Calculated properties

wurtzite-stannite copper zinc germanium sulfide | HSE06+D3 | theoretical least direct gap: 1.99 eV | theoretical band gap with spin-orbit coupling: 1.99 eV | density: 4.50 g/cm³ | energy above competing phases: 5 meV/atom; vs observed: smallest direct gap = 2.38 eV (300 K, electrolyte electroreflectance), band gap = 2.25 eV (wurtz-stannite, direct), density = 4.35 g/cm³ (orthorhombic)
monoclinic Ca₂InOsO₆ in P2₁/c, monoclinic | HSE | theoretical least direct gap: 2.42 eV